{"compound": "RuCoNiSi6", "space_group": "I4mm", "method": "PBE", "mean atomic volume [Å^3/atom]": 13.7}
{"compound": "NbSiC2", "space_group": "P63mc", "system": "P = 20 GPa", "method": "PET-OMAD-S (machine-learned potential)", "mean atomic volume [Å^3/atom]": 11.2}
{"compound": "CeB6", "space_group": "Pm-3m", "system": "uniaxial strain ε = +1% along [111]", "method": "PBE", "mean atomic volume [Å^3/atom]": 10.0, "observed": "unstrained CeB6 (Pm-3m): volume 10.14 Å³/atom (298 K, diffraction)"}
{"compound": "AuAl", "space_group": "R-3m", "method": "AM05", "mean atomic volume [Å^3/atom]": 16.4}
{"compound": "CaWO3", "space_group": "Pm-3m", "system": "at 6 GPa", "method": "PBEsol", "mean atomic volume [Å^3/atom]": 11.9}
{"compound": "MnCoB2", "space_group": "I-4m2", "method": "PET-OMat-S (machine-learned potential)", "mean atomic volume [Å^3/atom]": 8.0}
{"compound": "WMo3S8", "space_group": "Cm", "system": "uniaxial strain ε = -2% along [010]", "method": "vdW-DF-cx", "mean atomic volume [Å^3/atom]": 17.3}
{"compound": "Pb3ZrTi2O9", "space_group": "Pmm2", "method": "PET-OMat-S (machine-learned potential)", "mean atomic volume [Å^3/atom]": 14.3}
{"compound": "3C-SiC", "system": "under biaxial strain of +1.5% in the (001) plane", "method": "GFN1-xTB (tight binding)", "mean atomic volume [Å^3/atom]": 11.5, "observed": "unstrained SiC (F-43m): volume 10.35 Å³/atom (diffraction)"}
{"compound": "BaNiF4", "space_group": "Cmc21", "method": "MACE-MPA-0 (machine-learned potential)", "mean atomic volume [Å^3/atom]": 15.6, "observed": "volume 14.59 Å³/atom (296 K, diffraction)"}
{"compound": "CrBO3", "space_group": "R-3c", "method": "PET-OMat-S (machine-learned potential)", "mean atomic volume [Å^3/atom]": 9.1, "observed": "volume 8.59 Å³/atom (diffraction)"}
{"compound": "ScAlO3", "space_group": "I4/mcm", "method": "MACE-MPA-0 (machine-learned potential)", "mean atomic volume [Å^3/atom]": 9.6, "observed": "ScAlO3 (Pnma): volume 9.30 Å³/atom (283 K, diffraction)"}
{"compound": "Hf3NbO8", "space_group": "P4/mmm", "method": "PBE", "mean atomic volume [Å^3/atom]": 10.8}
{"compound": "B4AlNSb4", "space_group": "R3m", "method": "SevenNet-0 (machine-learned potential)", "mean atomic volume [Å^3/atom]": 16.9}
{"compound": "Fe2InO4", "space_group": "R-3m", "system": "under biaxial strain of -3% in the (0001) plane", "method": "PET-OMat-S (machine-learned potential)", "mean atomic volume [Å^3/atom]": 12.2}
{"compound": "SnSi7C8", "space_group": "R3m", "method": "PBEsol", "mean atomic volume [Å^3/atom]": 11.0}
{"compound": "WReSe3Te", "space_group": "P3m1", "system": "at 6 GPa", "method": "vdW-DF", "mean atomic volume [Å^3/atom]": 21.8}
{"compound": "Sr2RuNbO6", "space_group": "P4/mmm", "system": "uniaxial strain ε = +2% along [110]", "method": "PBE", "mean atomic volume [Å^3/atom]": 13.1}
{"compound": "GeBiSb3Te7", "space_group": "P3m1", "system": "under biaxial strain of -0.75% in the (0001) plane", "method": "rev-vdW-DF2", "mean atomic volume [Å^3/atom]": 31.8}
{"compound": "CdCo2O3", "space_group": "P3m1", "method": "PET-OMat-S (machine-learned potential)", "remark": "not the ground state", "mean atomic volume [Å^3/atom]": 13.7}
{"compound": "CdMnTe2", "space_group": "R3m", "method": "PET-OMat-S (machine-learned potential)", "remark": "not the ground state", "mean atomic volume [Å^3/atom]": 34.1}
{"compound": "ZrSiO4", "space_group": "P4/nbm", "method": "MACE-MPA-0+D3(BJ) (machine-learned potential)", "mean atomic volume [Å^3/atom]": 10.0, "observed": "ZrSiO4 (I41/amd): volume 10.88 Å³/atom (diffraction)"}
{"compound": "β-Sn3N4", "method": "r²SCAN", "mean atomic volume [Å^3/atom]": 16.7}
{"compound": "RhCu", "space_group": "P-6m2", "system": "under biaxial strain of -2% in the (0001) plane", "method": "CHGNet 0.3.0 (machine-learned potential)", "mean atomic volume [Å^3/atom]": 13.0}
{"compound": "Pb2SeTe", "space_group": "P-4m2", "method": "PBEsol", "mean atomic volume [Å^3/atom]": 42.6}
{"compound": "SnSiO4", "space_group": "Cmmm", "method": "PBEsol+U", "mean atomic volume [Å^3/atom]": 10.1}
{"compound": "LaYH6O6", "space_group": "P-6", "method": "PBEsol", "mean atomic volume [Å^3/atom]": 9.1}
{"compound": "PtCu4Al2", "space_group": "R3m", "system": "uniaxial strain ε = +0.8% along [0001]", "method": "EAM (force field)", "mean atomic volume [Å^3/atom]": 13.5}
{"compound": "Sc2Al3B3N8", "space_group": "Pm", "system": "P = 2 GPa", "method": "MACE-MPA-0 (machine-learned potential)", "mean atomic volume [Å^3/atom]": 9.4}
{"compound": "HfZr3N4", "space_group": "R-3m", "method": "PET-OMat-S (machine-learned potential)", "mean atomic volume [Å^3/atom]": 12.0}
{"compound": "Li3Al2", "space_group": "R-3m", "system": "under biaxial strain of +3.6% in the (11-20) plane", "method": "MACE-MPA-0 (machine-learned potential)", "mean atomic volume [Å^3/atom]": 16.9}
{"compound": "TaRuIrCo", "space_group": "Pmmm", "system": "uniaxial strain ε = +3.6% along [010]", "method": "PET-OMat-S (machine-learned potential)", "mean atomic volume [Å^3/atom]": 14.2}